First-principles data

## Tl3BiF6 (space group Fm-3m)
GGA-PBE results
hole mass (harmonic mean over directions): 0.402 m_e

## ordered HfS$_{1.5}$Se$_{0.5}$, 2D slab
GGA-PBE results
electron affinity: 5.10 eV

## NiCrAs (space group P-62m, #189), shear strain of +2.25% between the [11-20] and [1-100] directions
revPBE results
density of states within about 0.2 eV of the Fermi level: 0.358 states/eV per atom
spin polarisation near the Fermi level: 13.03 %
largest spin moment on one atom: 3.400 μB
energy relative to the unstrained cell: 1.267 meV/atom
shear stress: 1.281 GPa
experimental value: unstrained NiCrAs (P-62m): ordered moment 1.25 μB (powder, for Cr, neutron diffraction)

## PdTe2 (space group Pa-3), at 1 GPa
GGA-PBE results
volume: 25.2 Å³ per atom
experimental value: PdTe2 (P-3m1) at ambient pressure: volume 23.90 Å³/atom (113 K, diffraction)

## HfPbO$_{3}$ (space group I4/m, #87)
GGA-PBEsol results
volume: 16.7 Å³ per atom
experimental value: HfPbO3 (Pbam): volume 14.10 Å³/atom (100 K, diffraction)

## RbAgVF6 (space group Imma)
PBE+U results
net magnetic moment: 0.11 μB per atom

## Zn$_{13}$Na (space group Fm-3c, #226)
BLYP results
density of states within about 0.4 eV of the Fermi level: 0.149 states/eV per atom

## In2PAs (space group Pm)
SevenNet-l3i5 (machine-learned potential) results
elastic Debye temperature: 253.7 K